YZr3Al8 (P3m1); DFT (PBEsol) (remark: without LO-TO splitting); maximum zone-center phonon frequency (no LO-TO splitting): 467 1/cm
LiMn2IO6 (R3); hybrid DFT (HSE06); wavenumber of the lowest-lying optical phonon at the Brillouin zone centre (negative if imaginary): 96.21 1/cm
Ge4SSeTe2 (R3m); MACE-MPA-0 (machine-learned potential); elastic constant C44: 7.73 GPa; isotropic Poisson ratio (VRH): 0.359; polycrystalline longitudinal sound velocity: 2.716 km s⁻¹; aggregate shear-wave velocity V_S: 1.274 km s⁻¹; Debye temperature derived from elastic moduli: 145.6 K
Cd5S4Se (Cm), +1.5% strain applied along the [010] axis; hybrid DFT (HSE06); distance from sulfur to the furthest atom in its first coordination sphere: 2.563 Å; average transverse strain: -0.529 %
lanthanum zirconium oxide (C2/m); r2SCAN+D3(BJ)-ATM; formation enthalpy: -3.66 eV atom⁻¹ [lab value: La2Zr2O7 (Fd-3m): formation enthalpy -4102 kJ/mol (powder, 298 K, high-temperature oxide melt drop solution calorimetry)]
CuPd2In (Fm-3m), constrained to the HfPd2In lattice; WC; electronic density of states near the Fermi level (within about 0.2 eV): 0.460 states/eV per atom; average v_F: 7.428 10⁵ m/s
HfTiNbAu (P4mm); rSCAN; electronic density of states near the Fermi level (within about 0.2 eV): 0.990 states/eV per atom; average v_F: 3.738 10⁵ m/s
CdAlCl4 (P-1); rVV10; formation enthalpy: -1.50 eV atom⁻¹
LaYGeSe (R3m); WC; electronic density of states near the Fermi level (within about 0.2 eV): 0.271 states/eV per atom; average v_F: 3.608 10⁵ m/s
bismuth antimonide (R3m); HISS; wavenumber of the lowest-lying optical phonon at the Brillouin zone centre (negative if imaginary): 118.4 1/cm
BaRhAsO6 (P312); SOGGA (remark: without LO-TO splitting); maximum zone-center phonon frequency (no LO-TO splitting): 682 1/cm
InAl4Sb5 (Imm2); PET-OMAD-S (machine-learned potential); Debye temperature derived from elastic moduli: 255.8 K
AgAlSiS4 (I-4), +0.5% isotropic strain within the (001) plane; PBEsol+SOC; computed min. direct gap: 3.008 eV
beta-HgS (F-43m), +1% biaxial strain in the (001) plane; Stillinger-Weber (force field); wavenumber of the lowest-lying optical phonon at the Brillouin zone centre (negative if imaginary): 345.8 1/cm
Pb5S2Se3 (I4/mmm), -1.5% isotropic strain within the (001) plane; hybrid DFT (HSE06); strain perpendicular to the (001) plane: 0.345 %
Ga5AlN2P4 (P3m1); DFT (r2SCAN) (remark: without LO-TO splitting); maximum zone-center phonon frequency (no LO-TO splitting): 639 1/cm
elemental phosphorus (R-3m); HSE06+BSE; E_b (lowest direct exciton): 0.730 eV; lowest dipole-allowed exciton energy: 3.603 eV; n(589 nm) with excitonic effects: 2.392 [lab value: P (Cmce): exciton binding 0.0097 eV (at 12 K, by infrared magneto-reflection, on a single crystal); P (white, I-43m): refractive index 2.144 (at 589 nm, 298 K)]
Nb4Ru3Mo2 (P-3m1); PBEsol+DMFT; maximum long-time d-shell magnetic moment in the paramagnetic phase: 0.168 μB; max. instantaneous d moment: 1.728 μB; quasiparticle mass enhancement: 1.150
Hg2Zn3Se2Te3 (R3m); Stillinger-Weber (force field) (remark: without LO-TO splitting); maximum zone-center phonon frequency (no LO-TO splitting): 302 1/cm
NbMnRu2 (P4/mmm); optB88-vdW+SOC; magnetization M: 0.95 μB per atom
Sc6O (P-31m), at 2 GPa; DFT-LDA; volume: 18.9 A^3/atom
CrPt4 (I4/m); DFT (PBEsol) (remark: not the ground state); volume: 14.4 A^3/atom
Ag2InScO4 (P-3m1); DFT (PBEsol); static dielectric constant: 11.3
MoCo3 (I4/mmm), on the lattice of MoPt3; EAM (force field) (remark: without LO-TO splitting); maximum zone-center phonon frequency (no LO-TO splitting): 158 1/cm
Li3YAs2 (P-3m1); PBEsol+U; computed energy gap: 0.00 eV
Ba2Pd3Ga (Pmm2); hybrid DFT (HSE06); wavenumber of the lowest-lying optical phonon at the Brillouin zone centre (negative if imaginary): 48.05 1/cm
W5Ta4 (C2/m); BEEF-vdW; electronic density of states near the Fermi level (within about 0.2 eV): 0.593 states/eV per atom
titanium(III) nitride (P6_3/mmc), input structure: wurtzite (B4); DFT (PBEsol); basal-plane resistivity due to electron-phonon scattering at 300 K: 23.25 μΩ·cm; ρ_ph(300 K) along c: 11.52 μΩ·cm; electron-phonon mass enhancement parameter λ: 0.694; electron mean free path at 300 K: 5.448 nm [lab value: TiN (NaCl type, Fm-3m): resistivity 22 μΩ cm; TiN (rock-salt, Fm-3m): resistivity 25 μΩ cm]
sphalerite zinc monoselenide, +1% isotropic strain within the (110) plane; DFT (PBEsol); wavenumber of the lowest-lying optical phonon at the Brillouin zone centre (negative if imaginary): 202.7 1/cm; κ_l,avg (300 K): 18.29 W/m·K; κ_l,avg (300 K, no isotope scattering): 19.24 W/m·K [lab value: unstrained ZnSe (sphalerite, F-43m): thermal conductivity 19 W/(m K)]
HfSeH2 (Pmn2_1); hybrid DFT (HSE06); computed min. direct gap: 0.828 eV
LaRuSn3 (I4mm); DFT (r2SCAN); (ρλ)_c: 15.29 10⁻¹⁶ Ω m²
ScInAl2N4 (R-3m), -2.4% isotropic strain within the (0001) plane; PET-OMAD-S (machine-learned potential); strain energy per atom: 20.26 meV per atom; average in-plane stress (tensile positive): -13.91 GPa